{"formula": "ordered Mg0.5Zn0.5O", "sg": "P4/nmm", "case": "2 + 2 superlattice", "xc": "HSE06", "theoretical band gap [eV]": 3.79, "measured": "Mg0.5Zn0.5O (alloy, P63mc): band gap 4.5 eV (film)"}
{"formula": "RhCu4", "sg": "I4/m", "xc": "LDA+SOC", "remark": "doubtful: the average over energy may be far from the value at the Fermi level itself, and can even change the other way", "electronic DOS in a window of about ±0.4 eV centered on the Fermi energy [states/eV per atom]": 0.637}
{"formula": "RhCo4", "sg": "C2/m", "xc": "PBEsol", "mass per unit volume [g/cm³]": 10.07, "average nearest-neighbor distance ⟨d_NN⟩ [Å]": 2.437, "unit-cell edge length a [Å]": 8.315, "b [Å]": 2.540, "c-axis lattice parameter [Å]": 6.135, "angle β between the conventional lattice vectors a and c [degrees]": 120.4}
{"formula": "Sc3TiPt2", "sg": "P4/mmm", "xc": "TM", "electronic DOS in a window of about ±0.4 eV centered on the Fermi energy [states/eV per atom]": 0.930}
{"formula": "Hf2Zr2MnFe3", "sg": "P4mm", "case": "2 + 2 superlattice", "xc": "HSE06", "theoretical band gap [eV]": 0.00}
{"formula": "RhAuCd2In2", "sg": "P4mm", "case": "1 + 1 superlattice", "xc": "PET-MAD-S 1.6 (machine-learned potential)", "Debye characteristic temperature from elastic data [K]": 131.5}
{"formula": "CdZn2BiSb", "sg": "P3m1", "case": "3 + 3 superlattice", "xc": "r2SCAN", "V/N [Å^3/atom]": 25.0}
{"formula": "SrSe2Te", "sg": "P-421m", "xc": "r2SCAN", "remark": "doubtful", "harmonic average of the effective mass of holes over crystal directions [m0]": 0.598}
{"formula": "BSe", "case": "atomically thin sheet, two layers, turned 180°, Se over Se", "xc": "HSE06+D3", "VBM depth below vacuum [eV]": 6.13}
{"formula": "ordered Hf2Zr1.5Ti1.5Rh", "sg": "R-3m", "case": "1 + 1 superlattice", "xc": "r2SCAN", "electronic DOS in a window of about ±0.4 eV centered on the Fermi energy [states/eV per atom]": 1.107}
{"formula": "Ti2Al3Pt3", "sg": "R-3m", "case": "1 + 1 superlattice", "xc": "OFR2", "electronic DOS in a window of about ±0.4 eV centered on the Fermi energy [states/eV per atom]": 0.612}
{"formula": "WB2", "sg": "R-3m", "xc": "r2SCAN+SOC", "electronic DOS in a window of about ±0.4 eV centered on the Fermi energy [states/eV per atom]": 0.146}
{"formula": "HfZrFeNi", "sg": "Amm2", "xc": "SevenNet-0 (machine-learned potential)", "V/N [Å^3/atom]": 16.3}
{"formula": "WCo4Pt", "sg": "F-43m", "xc": "PBEsol", "ΔH_f [eV atom⁻¹]": -0.06}
{"formula": "InAl2NP2", "sg": "P3m1", "xc": "HSE06", "onset of the high-absorption region (α ≥ 10/μm) [eV]": 3.202, "reflectivity at 589 nm [%]": 23.63, "refractive index at 589 nm": 2.882, "extinction coefficient k at 589 nm": 0.160, "refractive index at 193 nm": 2.422, "extinction coefficient k at 193 nm": 2.575}
{"formula": "Mn2CoSn", "sg": "F-43m", "xc": "PBEsol", "remark": "doubtful", "unit-cell edge length a [Å]": 5.918, "mass per unit volume [g/cm³]": 9.216, "average nearest-neighbor distance ⟨d_NN⟩ [Å]": 2.562, "average bond length from Sn to its 8 closest atoms [Å]": 2.562, "measured": "a = 6.059 Å (polycrystal, powder XRD)"}
{"formula": "Pd2AgZn", "sg": "P4/mmm", "xc": "r2SCAN", "unit-cell edge length a [Å]": 2.951, "c-axis lattice parameter [Å]": 6.882, "mass per unit volume [g/cm³]": 10.69, "average nearest-neighbor distance ⟨d_NN⟩ [Å]": 2.648, "average bond length from Zn to its 8 closest atoms [Å]": 2.588}
{"formula": "Rh2Ag", "sg": "P-3m1", "xc": "PBEsol+DMFT", "theoretical band gap [eV]": 0.00}
{"formula": "Sr2GaNbO6", "sg": "Fm-3m", "xc": "r2SCAN+rVV10", "remark": "doubtful", "electron effective mass [m0]": 1.27}
{"formula": "ordered RbAlAs0.5P0.5", "sg": "P2/c", "case": "2 + 2 superlattice", "xc": "r2SCAN", "theoretical band gap [eV]": 0.79}
{"formula": "Fe2CuCo2NiCdGa", "sg": "P-4m2", "case": "2 + 2 superlattice", "xc": "PBEsol", "electronic DOS in a window of about ±0.4 eV centered on the Fermi energy [states/eV per atom]": 0.726, "spin polarisation near the Fermi level [%]": -43.40, "largest on-site spin moment [Bohr magnetons]": 2.763}
{"formula": "FeNiGe2", "sg": "P6/mmm", "case": "2 + 2 superlattice", "xc": "optB86b-vdW", "theoretical band gap [eV]": 0.00}
{"formula": "Zn2SnGeAs4", "sg": "Pc", "case": "2 + 2 superlattice", "xc": "PBEsol+D3(BJ)", "remark": "doubtful: it includes the strain energy of another functional's geometry", "ΔH_f [eV atom⁻¹]": -0.06}
{"formula": "RhPtAg", "sg": "P2/c", "case": "2 + 2 superlattice", "xc": "PBEsol", "bulk modulus B [GPa]": 217}
{"formula": "ZrV2C", "sg": "Cmcm", "xc": "PBEsol+DMFT", "largest screened d-shell local moment in the paramagnetic phase [Bohr magnetons]": 0.200, "largest instantaneous d-shell magnetic moment [Bohr magnetons]": 1.831, "quasiparticle mass enhancement factor m*/m_b": 1.240}
{"formula": "IrGe", "sg": "Pnma", "xc": "HSE06", "electronic DOS in a window of about ±0.4 eV centered on the Fermi energy [states/eV per atom]": 0.379}
{"formula": "Sc3CuPt", "sg": "P2/c", "case": "2 + 2 superlattice", "xc": "r2SCAN", "V/N [Å^3/atom]": 20.1}
{"formula": "BaMgO4", "sg": "C2", "xc": "RPA@r2SCAN", "ΔH_f [eV atom⁻¹]": -1.81}
{"formula": "AgIn3As2Se2", "sg": "P-4m2", "xc": "PET-OMAD-S (machine-learned potential)", "V/N [Å^3/atom]": 27.8}
{"formula": "ordered Zr0.5Ti0.5O2", "sg": "Pmma", "case": "2 + 2 superlattice", "xc": "HSE06", "theoretical band gap [eV]": 3.42, "measured": "Zr0.5Ti0.5O2 (alloy, Pbcn): band gap 3.65 eV (diffuse reflectance at room temperature)"}
{"formula": "ZnCd5S2Te4", "sg": "P3m1", "xc": "PBEsol", "ΔH_f [eV atom⁻¹]": -0.43}
{"formula": "Ni3Pd3Cd2", "sg": "P-3m1", "case": "2 + 2 superlattice", "xc": "r2SCAN", "net magnetic moment μ [Bohr magnetons per atom]": 0.28}